First-principles data

Task: estimate the GGA-PBEsol result for TaNbCN in Cm (-3.6% uniaxial strain along [010], other dimensions held).
Answer: theoretical band gap 0.0 eV

Q: What does PBE0@PBE give for AlGaLaO6Y in R3?
A: The theoretical smallest direct gap is 6.988 eV.

Task: estimate the PBEsol+D3(BJ) result for ZnO in F-43m (-1% biaxial strain in the (111) plane).
Answer: volume 12 Å³ per atom
As measured, unstrained ZnO (P63mc) has a volume of 11.90 Å³/atom (293 K, diffraction).

Task: estimate the GGA-PBE result for Ge in Ia-3 (at 2.5 GPa).
Answer: volume 21 Å³ per atom
When Ge (Fd-3m) at ambient pressure is measured, the volume is 22.64 Å³/atom (298 K, diffraction).

Task: estimate the LDA+SOC result for MoSi2-type Hf2Cu in I4/mmm (+0.8% biaxial strain in the (001) plane).
Answer: density of states within about 0.2 eV of the Fermi level 0.544 states/eV per atom and mean Fermi velocity 3.744 10⁵ m/s

Q: What does MACE-MPA-0 (machine-learned potential) give for InSc2AlN4 (indium scandium aluminum nitride) in P-4m2?
A: The shear modulus (Hill average) is 46.55 GPa, the Young's modulus (Hill average) is 125.5 GPa, the elastic constant C11 is 246.2 GPa, the elastic constant C12 is 89.69 GPa, the elastic constant C13 is 120.4 GPa and the elastic constant C33 is 135.8 GPa.

Task: estimate the GGA-PBEsol result for ScIn2AlO6 (scandium indium aluminum oxide) in R3 (under uniaxial strain of -1% in the [0001] direction) (remark: doubtful).
Answer: hole mass (harmonic mean over directions) 2.945 m_e

Task: estimate the vdW-DF2 result for AlGaPAs in Pmm2.
Answer: lowest optical phonon at the zone centre (negative if imaginary) 102.0 cm⁻¹

Task: estimate the Tersoff (force field) result for ordered Ge0.75Si0.25 in P-4m2 (under uniaxial strain of +0.75% in the [100] direction).
Answer: volume 22 Å³ per atom

Q: What does LDA (VWN) give for ZrPtS4 (zirconium platinum sulfide) in P3m1 (remark: doubtful: the gap is so narrow that the bands may be inverted)?
A: The electron effective mass is 0.56 electron masses.

Task: estimate the GGA-PBEsol result for AgTlSe (silver thallium selenide) in Pnma (remark: doubtful: it includes the strain energy of another functional's geometry).
Answer: formation energy -0.2 eV per atom
Measurements on it find a formation enthalpy of -74.3 kJ/mol, or -0.2567 eV/atom (298 K, EMF).

Task: estimate the GGA-PBEsol result for BiOF in R-3m (-3.6% biaxial strain in the (0001) plane).
Answer: lowest optical phonon at the zone centre (negative if imaginary) 71.39 cm⁻¹, mean electronic relative permittivity 4.766, long-wavelength refractive index (mean over directions) 2.183 and birefringence (extraordinary less ordinary index) -0.174
In the lab, unstrained BiOF (zavaritskite, P4/nmm) shows a refractive index of 2.213 (at 589 nm).

Task: estimate the HSE06 result for ClPZn2 in P3m1 ((0001) plane strained biaxially by +1.5%, remaining dimensions unchanged).
Answer: theoretical band gap 0.5 eV

Task: estimate the GGA-PBE result for Co3O4 in Fd-3m (+1.5% uniaxial strain along [001]) (remark: doubtful).
Answer: volume 9 Å³ per atom
In experiments on unstrained Co3O4 (Fd-3m), the volume is 9.43 Å³/atom (296 K, diffraction).

Task: estimate the GGA-PBEsol result for calcite-type AlBO3 (biaxial ε∥ = +3%, (0001) plane).
Answer: static dielectric constant 10

Q: What does GGA-PBE give for ordered Ta1.5Nb0.5O5 in Pm (uniaxial strain ∥ [001]: +1.5%, transverse dimensions constant)?
A: The energy relative to the unstrained cell is 2.932 meV/atom and the uniaxial stress, positive in tension is 4.700 GPa.

Task: estimate the SevenNet-l3i5 (machine-learned potential) result for ErYAg6 intermetallic in R-3m.
Answer: volume 21 Å³ per atom

Q: What does SCAN give for SnSSe in P2/m (remark: doubtful: it includes the strain energy of another functional's geometry)?
A: The formation energy is -0.4 eV per atom.

Q: What does GGA-PBEsol give for Li2VNbO6 (lithium vanadium niobium oxide) in R3?
A: The density is 4.238 g/cm³, the mean distance to the nearest neighbour is 1.845 Å, the lattice constant a is 5.044 Å, the lattice constant c is 13.54 Å and the mean distance from the V site to its 6 nearest neighbours is 1.907 Å.

Task: estimate the HSE06 result for BrI2K3 in P-3m1.
Answer: theoretical smallest direct gap 4.521 eV

Task: estimate the CHGNet 0.3.0 (machine-learned potential) result for C2NbSi in P3m1 (under uniaxial strain of +0.75% in the [1-100] direction).
Answer: volume 12 Å³ per atom

Task: estimate the GGA-PBEsol result for ordered PbCl0.4Br1.6 in P4/n (remark: without LO-TO splitting).
Answer: highest zone-center phonon 187 cm⁻¹

Q: What does GGA-PBE give for Ta3Hf5Si8 (tantalum hafnium silicide) in Pmm2 (at the lattice parameters of Ta3Ti5Si8)?
A: The theoretical band gap is 0.0 eV.

Task: estimate the GGA-PBEsol result for ordered Cd0.5Zn0.5S in P3m1 (under uniaxial strain of -3.6% in the [1-100] direction).
Answer: mean transverse strain 1.184 %